At the HSE06@PBE level, α-Ga2O3 in R-3c (-1% uniaxial strain along [0001]) shows a computed band gap of 4.46 eV. Measurements on unstrained Ga2O3 (α, corundum, R-3c) find a band gap of 5.1 eV. At the LDA level, 2H-AgInO$_2$ in P6$_3$/mmc, no. 194 ((0001) biaxial strain, ε = -2%) shows a lowest optical phonon at the zone centre (negative if imaginary) of 22.95 cm⁻¹. According to SCAN, monoclinic NiSbTe$_4$ in P2/m, no. 10 has a density of states within about 0.2 eV of the Fermi level of 0.570 states/eV per atom. At the PET-OMAD-S (machine-learned potential) level, Ca3Zn2CdS3Se3 in P31m (remark: without LO-TO splitting) shows a highest zone-center phonon frequency of 313 cm-1. At the PET-MAD-S 1.6+D3(BJ) (machine-learned potential) level, wurtzite AlN in P6$_3$mc, no. 186 shows a volume of 10.3 Å³/atom. As measured, it has a volume of 10.43 Å³/atom (diffraction). According to PBE+U, monoclinic MgFeF$_5$ (magnesium iron fluoride) in C2/c, no. 15 has a net magnetic moment of 0.00 μB/atom. According to LAK, TiCoIrAl in P4mm (on the lattice of TiCoNiAl) has a density of states within about 0.2 eV of the Fermi level of 0.556 states/eV per atom and a mean Fermi velocity of 2.701 10⁵ m/s. According to PBE0, rhombohedral ScCu$_3$Se$_3$ (scandium copper selenide) in R$\bar{3}$, no. 148 ((0001) biaxial strain, ε = +1.5%) has a computed band gap of 2.47 eV. At the PBE+D3(BJ) level, hexagonal ordered In$_{0.5}$Ga$_{0.5}$S in P$\bar{6}$m2, no. 187 shows a lattice constant a of 3.736 Å, a lattice constant c of 15.79 Å, a density of 4.328 g/cm³ and a mean distance to the nearest neighbour of 2.444 Å. According to GGA-PBE, monoclinic TlTi$_5$Se$_8$ (thallium titanium selenide) in C2/m, no. 12 (3 GPa) has a lattice constant a of 18.58 Å, a lattice constant b of 3.518 Å, a lattice constant c of 9.053 Å, a density of 6.223 g/cm³, a mean distance to the nearest neighbour of 2.582 Å and a shortest distance from Tl to its first shell of neighbours of 3.397 Å. As measured, TlTi5Se8 (C2/m) has a = 18.773, b = 3.583, c = 9.107 Å (diffraction, on the paper's own axes). At the r²SCAN level, tetragonal Ti-Ir-Co compound TiIrCo$_2$ in P4/mmm, no. 123 (biaxially strained by +1% in the (110) plane, cell otherwise fixed) shows a mean distance to the nearest neighbour of 2.589 Å, a shortest distance from Co to its first shell of neighbours of 2.589 Å and a longest distance from Co to its first shell of neighbours of 2.615 Å. According to PET-MAD-S 1.6 (machine-learned potential), hexagonal Pb-Sn-Bi compound PbSnBi$_2$ in P$\bar{6}$m2, no. 187 has a lowest optical phonon at the zone centre (negative if imaginary) of -67.87 cm⁻¹. At the GGA-PBE level, cubic perovskite BaMoO3 in Pm-3m shows a formation energy of -2.39 eV/atom. In the lab, it shows a formation enthalpy of -1234 kJ/mol. According to MACE-MPA-0 (machine-learned potential), BaZn2PAs in P3m1 has an elastic constant C44 of 26.20 GPa, a Poisson's ratio (Hill average) of 0.286, a longitudinal speed of sound in a polycrystal of 4.300 km/s, a transverse speed of sound in a polycrystal of 2.353 km/s and an elastic Debye temperature of 271.8 K. According to LDA, an isolated sheet of KI (potassium iodide) (cell parameters taken from TlI) has an ionization energy of 5.97 eV. According to r²SCAN, trigonal SnPb$_2$SeTe$_2$ in P$\bar{3}$m1, no. 164 has a lattice constant a of 4.501 Å, a lattice constant c of 11.01 Å, a density of 7.456 g/cm³, a mean distance to the nearest neighbour of 3.146 Å, a shortest distance from Pb to its first shell of neighbours of 3.111 Å and a longest distance from Pb to its first shell of neighbours of 3.254 Å. At the GGA-PBEsol level, inverse spinel Fe$_3$O$_4$ ((001) biaxial strain, ε = +0.8%) shows a net magnetic moment of 0.57 μB/atom. In experiments on unstrained Fe3O4 (Fd-3m), the saturation moment per atom is 0.586 μB (approximate). At the LDA level, trigonal RuIr$_3$Ni$_2$Si$_3$ (ruthenium iridium nickel silicide) in P3m1, no. 156 shows a density of states within about 0.2 eV of the Fermi level of 0.680 states/eV per atom. According to PBE+D3(BJ), orthorhombic ordered Mg$_{0.5}$Zn$_{0.5}$O in Pmc2$_1$, no. 26 has a volume of 12.0 Å³/atom. At the GGA-PBEsol level, tetragonal Li$_2$PbGeS$_4$ in I$\bar{4}$, no. 82 shows a volume of 23.7 Å³/atom. According to r²SCAN, trigonal ordered ZrW$_{0.5}$Mo$_{1.5}$N$_3$ in P3m1, no. 156 ((11$\bar{2}$0) biaxial strain, ε = +2%) has a computed band gap of 0.00 eV. According to SevenNet-l3i5 (machine-learned potential), RuCo2NiSi8 in P4/mmm (at 2 GPa) has a volume of 13.3 Å³/atom. According to HSE, tetragonal ordered Hf$_{0.5}$Ti$_{0.5}$O$_2$ in P$\bar{4}$m2, no. 115 (3 GPa) has a computed smallest direct gap of 3.950 eV. At the r²SCAN level, orthorhombic Ga$_2$AlN$_3$ (gallium aluminum nitride) in Imm2, no. 44 shows a hole mass (harmonic mean over directions) of 0.496 m_e. At the SevenNet-l3i5 (machine-learned potential) level, monoclinic ordered Cd$_{0.75}$Hg$_{0.25}$S$_{0.75}$Se$_{0.25}$ in Pm, no. 6 shows a volume of 27.4 Å³/atom. According to MACE-MPA-0 (machine-learned potential), orthorhombic ScNbP$_2$ (scandium niobium phosphide) in Pmc2$_1$, no. 26 has a shear modulus (Hill average) of 55.86 GPa, a Young's modulus (Hill average) of 147.8 GPa, a highest zone-centre vibration of the computed cell of 295.2 cm⁻¹, a Poisson's ratio (Hill average) of 0.323, a longitudinal speed of sound in a polycrystal of 6.368 km/s and a transverse speed of sound in a polycrystal of 3.259 km/s. According to MS2, L12 TiPt3 in Pm-3m (-2.4% biaxial strain in the (001) plane) has a computed band gap of 0.00 eV. According to GGA-PBEsol, cubic ordered Mg$_{0.5}$Cd$_{0.5}$Ni$_2$O$_4$ in F$\bar{4}$3m, no. 216 has a net magnetic moment of 0.27 μB/atom. At the PET-OMat-S (machine-learned potential) level, trigonal NaBiSeTe in P3m1, no. 156 shows an elastic constant C44 of 9.48 GPa. According to rVV10, hcp Sc in P63/mmc (+2.25% biaxial strain in the (10-10) plane) has a density of states within about 0.2 eV of the Fermi level of 2.163 states/eV per atom and a mean Fermi velocity of 2.144 10⁵ m/s. At the r2SCAN+rVV10 level, Sb3B4N7 in Cm (at 2 GPa) shows a volume of 11.5 Å³/atom. At the GGA-PBEsol level, an isolated sheet of H$_2$CdO$_2$ (ε$_{biax}$ = +1% in plane) shows a lowest optical phonon at the zone centre (negative if imaginary) of 216.3 cm⁻¹.